Computed values

DD-r²SCANH run on Zn3In2Ge3N8 (space group Pm), neutral N vacancy (site 2 of 8), 32-atom cell (remark: doubtful) finished: computed largest Eg near the Fermi energy = 0.736 eV, net magnetic moment of the simulation cell (spin only) = 0.002 μB, maximum local spin moment = 0.002 μB
HSE06+D3(BJ) run on MgSnO2 (space group Fmm2, #42), point defect Na_{Mg} (site 1 of 2), x_Na = 16.7% finished: computed largest Eg near the Fermi energy = 3.338 eV, computed energy gap between occupied and unoccupied states = 0.000 eV
r²SCAN+rVV10 run on Al2SiS (space group I-42d), Sn substituting for Al, 1 in 32 finished: computed largest Eg near the Fermi energy = 1.004 eV, computed energy gap between occupied and unoccupied states = 0.000 eV
hybrid DFT (HSE06) run on Al4TiGeO10 (space group Amm2, #38), point defect Si_{Al} (site 2 of 2), x_Si = 12.5% finished: computed largest Eg near the Fermi energy = 3.674 eV, computed energy gap between occupied and unoccupied states = 1.233 eV, net magnetic moment of the simulation cell (spin only) = 1 μB, maximum local spin moment = 0.849 μB
MN15-L run on HfGe3Si2N8 (space group C2/m, #12) finished: computed largest Eg near the Fermi energy = 1.746 eV, computed energy gap between occupied and unoccupied states = 1.746 eV
r²SCAN+rVV10 run on Rb2MgZn2Se4 (space group C2/m, #12), point defect Cu_{Mg}, sublattice concentration 1/4 (remark: doubtful) finished: computed largest Eg near the Fermi energy = 1.204 eV
hybrid DFT (HSE06) run on Ga3Al3P4As2 (space group Cm) finished: computed largest Eg near the Fermi energy = 2.143 eV, computed energy gap between occupied and unoccupied states = 2.143 eV
hybrid DFT (HSE06) run on Bi2O2Se (space group I4/mmm), In substituting for Bi, 10% In finished: computed largest Eg near the Fermi energy = 1.401 eV, computed energy gap between occupied and unoccupied states = 1.401 eV
MS1 run on CsAlCl4 (space group Pnma, #62), point defect S_{Cl} (site 1 of 3), sublattice concentration 1/32 finished: computed largest Eg near the Fermi energy = 3.650 eV, computed energy gap between occupied and unoccupied states = 1.550 eV
CAM-B3LYP+SOC run on Ga4Al2AsSb5 (space group P1), neutral Ga-on-Al antisite (next to 4 Sb), 36-atom cell finished: computed largest Eg near the Fermi energy = 2.493 eV, computed energy gap between occupied and unoccupied states = 2.493 eV
TM run on cubic Y2O3 (space group Ia-3, #206), point defect W_{Y} (site 2 of 2), sublattice concentration 1/16 finished: computed largest Eg near the Fermi energy = 3.215 eV, computed energy gap between occupied and unoccupied states = 0.442 eV [expt.: undoped Y2O3 (cubic, Ia-3): band gap = 5.6 eV]
hybrid DFT (HSE06) run on Li2HfTeO6 (space group R3, #146), neutral point defect V_{Hf}, 70-atom supercell finished: computed largest Eg near the Fermi energy = 2.480 eV, computed energy gap between occupied and unoccupied states = 0.359 eV, net magnetic moment of the simulation cell (spin only) = 4 μB, maximum local spin moment = 0.781 μB [expt.: undoped Li2HfTeO6 (R3): band gap = 3.98 eV (powder)]